Simulation summary

compound  symmetry  case  theory  remark  result  measured
Ca2MgRh2  C2/m  -  PBEsol  -  cell volume per atom 21 Å3/atom  -
HfNbMnCo  F-43m  (110) surface, 6.5 Å film  PBEsol  -  average DOS within approximately ±0.2 eV of the Fermi level 1.218 states/eV per atom; spin polarization P close to the Fermi level -29.20 %; maximum spin magnetic moment on a single atom 1.202 Bohr magnetons  -
HfZrS4  C2/c  -  r2SCAN+D3(BJ)  -  ΔHf -1.9 eV atom⁻¹  -
Au4Ag4Sn (110) surface  I4/mmm  film thickness 18.9 Å  r2SCAN  -  work function Φ 4.5 eV  -
La2Au2Al  P4/mbm  -  r2SCAN  -  lattice constant a 7.996 Å; lattice constant c 4.046 Å  -
AlN  R3m  C_N center (site 2 of 5), site fraction 1/35  SCAN  -  net spin magnetic moment per cell 1 Bohr magnetons; maximum spin magnetic moment on a single atom 0.312 Bohr magnetons  -
Ni2GeO4  Fd-3m  B substituting for Ge, 1 in 4  PBEsol  doubtful: the moment doesn't fit the electron count, so bands are partly filled on this k-mesh  net spin magnetic moment per cell 16.2 Bohr magnetons; maximum spin magnetic moment on a single atom 1.579 Bohr magnetons  -
cubic CuCr2O4  -  -  WC  -  average DOS within approximately ±0.4 eV of the Fermi level 0.540 states/eV per atom; spin polarization P close to the Fermi level 98.53 %; maximum spin magnetic moment on a single atom 2.587 Bohr magnetons  CuCr2O4 (Fddd): ordered moment 2.61 μB (for Cr, 2 K, neutron powder diffraction)
Sc5ZrIn4 (110) surface  P4/mmm  film thickness 9.3 Å  PBEsol  -  work function Φ 3.7 eV  -
Rb7KH2Cl2Br4  Cm  -  PET-OMat-S (machine-learned potential)  -  cell volume per atom 38 Å3/atom  -
NbMo6  R-3m  (0001) surface, 19.1 Å film  PBEsol  -  E_surf 3.5 J m⁻²  -
LaPbSbO6  P312  -  r2SCAN+rVV10  -  electron band mass 0.49 m0  -
Ba2YS3 (10-10) surface  P-3m1  film thickness 14.4 Å  HISS  doubtful: it includes the strain energy of another functional's geometry  E_surf 0.7 J m⁻²  -
PtAg  Pmmn  (010) surface, 11.8 Å film  PBEsol  doubtful: the cells may differ in a second way, such as a distortion that only some of them made, so their differences needn't come from the stated change  E_surf 1.3 J m⁻²  -
FeZrBr6  C2/m  -  HSE06  -  computed HOMO-LUMO gap 3.401 eV; maximum spin magnetic moment on a single atom 3.638 Bohr magnetons  -
BaScAu  P4/nmm  -  r2SCAN  -  cell volume per atom 30 Å3/atom  -